According to derived from Berry phases for the Born charges (r2SCAN+rVV10), Mn2Sb2S5 (space group C2/m) has an average transverse effective charge of antimony of 5.97 e.
According to r2SCAN meta-GGA, tetragonal SiP (space group P42/m) has a ρ of 2.01 g/cm^3, a formation energy ΔEcp relative to the most competing phases of 26 meV atom⁻¹ and a crystal binding energy relative to isolated atoms of 4.19 eV atom⁻¹. When SiP (Cmc21) is measured, the density is 2.4 g/cm³ (powder).
According to HSE06 hybrid DFT, orthorhombic WLuB4 (space group Pbam) has a calculated electronic band gap of 0.44 eV.
According to vdW-DF-cx, orthorhombic TaOBr2 (space group Pmmn) has an exfoliation energy per unit area of 15.0 meV/Å^2.
At the Boltzmann equation in PET-MAD, on a structure that the potential relaxed and DFT didn't level, LiInO2 (space group I41/amd) (temperature: 300) shows a mean ratio of phonon linewidth to phonon frequency at 300 K from the Boltzmann equation with MLIP force constants of 19.07 %.
At the the RPA on the volume (on r2SCAN's orbitals) level, cubic NiSc (space group Pm-3m) shows a RPA equilibrium volume of 15.79 Å3/atom. In experiments on it, the volume is 15.94 Å³/atom (diffraction).
According to the Bethe-Salpeter equation (on r2SCAN's bands), monoclinic Ca4Al5O14As (space group Cm) (gap: G0W0) has a Bethe-Salpeter binding energy Eb of the first singlet exciton of 0.920 eV, an E(first bright exciton) − E(S1) of 0.000 meV, an E(first non-dark singlet) − E(S1) of 0.000 meV, a first bright exciton's total oscillator strength of 0.53 per nm³, a f_osc (first bright exciton, optimal polarization) of 1.6 per nm³ and a ΔEST of 594.9 meV.
According to G₀W₀@r2SCAN, rock salt PtC has a τe at 2 eV (G₀W₀) of 4.9 fs, an electron inelastic mean free path λ at 2 eV in the G0W0 approximation of 6.3 nm, an electron inelastic mean free path λ at 5 eV in the G0W0 approximation of 0.9 nm, a hot-hole lifetime at 2 eV (G0W0) of 6.2 fs and a hole λ_inel (2 eV, G₀W₀) of 2.0 nm.
At the r2SCAN meta-GGA level, ThPt15In2Sn2 (space group P2/m) shows an E_f of -0.55 eV atom⁻¹.
According to strained cells' levels (r2SCAN, without spin-orbit coupling), half-Heusler ScPdBi (space group F-43m) (temperature: 300, bands: hse06, carriers: holes, doping: 19) has a valence-band deformation potential of 1.3 eV.
At the r2SCAN meta-GGA level, rhombohedral AlSi4C4N (space group R3m) shows a net magnetization of 0.00 μB per atom.
According to Boltzmann equation in the hybrid HSE06, w-AlN (temperature: 300) has a mean phonon thermal conductivity at 300 K from Boltzmann transport with the HSE06 hybrid functional of 333.31 W m-1 K-1, a lattice thermal conductivity along the least conductive direction at 300 K (BTE, HSE06) of 312.17 W m-1 K-1, a lattice thermal conductivity anisotropy ratio κ_max/κ_min at 300 K (BTE, HSE06) of 1.10, an average fractional linewidth Γ/ω at T = 300 K from the HSE06 phonon BTE of 0.19 % and an off-diagonal share of the lattice thermal conductivity at 300 K in an HSE06 BTE calculation of 0.03 %. As measured, it has a thermal conductivity of 2.85 W/(cm K) (wurtzite, 300 K, highest measured value).
At the r2SCAN+U level, rhombohedral Ti2CoCaO6 (space group R3) shows a K0 of 166 GPa.
According to r2SCAN meta-GGA, orthorhombic Be3SeS2 (space group Cmc21) has an average sound velocity vm of 5.05 km/s, a highest acoustic velocity v_max over all propagation directions of 8.29 km/s, a minimum sound velocity over all directions of 4.20 km/s, a polycrystalline acoustic impedance of 23.3 MRayl and a κ_min (Cahill, 300 K) of 1.21 W m-1 K-1.
According to r2SCAN meta-GGA, orthorhombic VBiCa2O6 (space group Cmc21) has a calculated electronic band gap of 3.26 eV.
At the r2SCAN with independent particles and HSE06's gap, at long wavelengths level, rhombohedral NbTaLi2O6 (space group R3) shows a long-wavelength birefringence in the independent-particle approximation of 0.055 and an index of refraction n(λ → ∞) at the independent-particle level of 2.12.
According to r2SCAN meta-GGA, rhombohedral Ti4Na3O8 (space group R-3m) has an E_f of -2.84 eV atom⁻¹.
At the r2SCAN meta-GGA level, rhombohedral Al4Pd2Li (space group R3m) shows an E_f of -0.51 eV atom⁻¹.
According to r2SCAN with the gap of HSE06, with independent particles, trigonal BiMg4CaSrSb3 (space group P3m1) has a film k at 365 nm of 2.49 and an index of refraction of the film at 365 nm of 3.99.
At the r2SCAN+rVV10 level, the (100) surface of CsSrAsSe4 (space group Pnma) shows a surface energy of 0.21 J/m2.
According to HSE06 hybrid DFT, tetragonal Zn3LiNaGe3P4S4 (space group P-4) has a net magnetization of 0.00 μB per atom.
At the optB88-vdW level, hexagonal Nb3Ta3Te8 (space group P-6) shows a calculated electronic band gap of 0.00 eV.
According to r2SCAN meta-GGA, orthorhombic YB2C3 (space group Cmmm) has an E_f of -0.39 eV atom⁻¹.
According to r2SCAN meta-GGA, the (010) surface plane of orthorhombic VTl3Se4 (space group Pnma) has a surface energy of 0.11 J/m2.